First-principles data

wurtzite GeC (space group P63mc), (10-10) surface, 11.3 Å film, hydrogen-capped / DFT-PBE / ionization potential (IP): 4.38 eV
alpha-tin / rVV10 (remark: doubtful) / mean density of states in a window of roughly ±0.2 eV centred on E_F: 0.099 states/eV per atom
PtPdSi2 (space group Pmn21), (100) surface, 5.3 Å film / DFT-PBEsol / work function: 4.75 eV
K5CuSb2 (space group R-3m), S substituting for Sb, under +1.2% of biaxial strain in the (0001) plane (on the ordered crystal's own axes), 1 in 8 / PET-OMat-S (machine-learned potential) / ΔE_sub: -0.88 eV
ordered Sn0.25Ge0.5Si0.25O2 (space group Cmm2, no. 35), neutral O vacancy (next to 2 Ge and 1 Si), 24 atoms per supercell / DFT-PBE / average displacement of first-nearest-neighbor atoms away from the defect site: 0.046 Å / largest displacement magnitude among host-lattice atoms: 0.526 Å
Sn2ZrPtS4Se4, neutral Sn-on-Se antisite (next to 2 Sn and 1 Zr) in a sheet, 36 atoms per supercell / DFT-HSE06 / calculated max. energy gap near E_F: 0.660 eV
anatase-type iridium dioxide(110), 8.2-Å-thick slab / r2SCAN+D3(BJ) / surface energy γ: 2.01 J/m²
Na4B2O5 (space group C2/c, no. 15) / DFT-r2SCAN (remark: doubtful: it includes the strain energy of another functional's geometry) / formation energy per atom: -2.25 eV/atom
ZrTi3Si4 (space group Pm), Sc substituting for Zr, under -2.4% of biaxial strain in the (100) plane (on the ordered crystal's own axes), 1 in 4 / r2SCAN+D3(BJ) (remark: doubtful: it includes the strain energy of another functional's geometry) / ΔE_sub: 0.28 eV
InGa3O6 (space group R3), neutral Ga vacancy (site 2 of 3), 40-atom cell, from the pure elements / SevenNet-l3i5 (machine-learned potential) / ΔE_f: 8.44 eV
CrNb2CN2 (space group Imm2), (010) surface, 6.5 Å film / DFT-r2SCAN / surface energy γ: 1.37 J/m²
ordered MgAl0.25In0.75PO5 (space group P1, no. 1) / DFT-PBEsol / cell volume per atom: 13.4 Å3/atom
ordered InSe0.5S0.5 (space group P63mc, no. 186), two-dimensional (2D) nanosheet, 2-layer / r2SCAN+D3(BJ) / average electron effective mass: 0.21 m₀
ordered CdS0.5Se0.25Te0.25 (space group Cm, no. 8) / PET-OMat-S+D3(BJ) (machine-learned potential) / cell volume per atom: 28.3 Å3/atom
WMoS4 (space group P-6m2) / rVV10 / cell volume per atom: 18.6 Å3/atom
GeSiO4 (space group P-421m), (100) surface, 8.7 Å film / DFT-PBE / electron affinity: 5.54 eV
indium(III) fluoride (space group R-3c, no. 167) / MACE-MPA-0 (machine-learned potential) / cell volume per atom: 16.3 Å3/atom [observed: volume 15.19 Å³/atom (diffraction)]
ordered Ge0.7Si0.3 (space group R3m, no. 160), neutral Ge-on-Si antisite (site 2 of 3), 30 atoms per supercell / DFT-PBE / calculated max. energy gap near E_F: 0.353 eV / calculated energy gap between occupied and unoccupied states: 0.353 eV
magnesium metagermanate(001) (space group C2/m, no. 12), 5.9-Å-thick slab / DFT (LDA) / calculated lowest direct bandgap: 2.406 eV [observed: bulk MgGeO3 (Pbca): optical gap 5.68 eV (polycrystal, 295 K, diffuse reflectance)]
neodymium cuprate (space group I4/mmm, no. 139) / DFT-HSE06 (remark: doubtful) / magnetic moment per atom: 0.71 μB per atom
TiNiCu (space group I4mm, no. 107), substitutional Fe impurity at the Ni site, site fraction 1/9 / PET-OMat-S (machine-learned potential) / ΔE_sub: 0.74 eV
AlB2N3 (space group Imm2), S substituting for N (4-fold site), 1 in 15 / DFT-PBE (remark: doubtful) / ΔE_sub: 5.79 eV
Re2C (space group P63/mmc), neutral H interstitial, 24-atom cell / r2SCAN+SOC / mean density of states in a window of roughly ±0.4 eV centred on E_F: 0.232 states/eV per atom
PtPdGe2 (space group Pmn21), (010) surface, 17.2 Å film / DFT-PBE (remark: doubtful: it includes the strain energy of another functional's geometry) / surface energy γ: 1.22 J/m²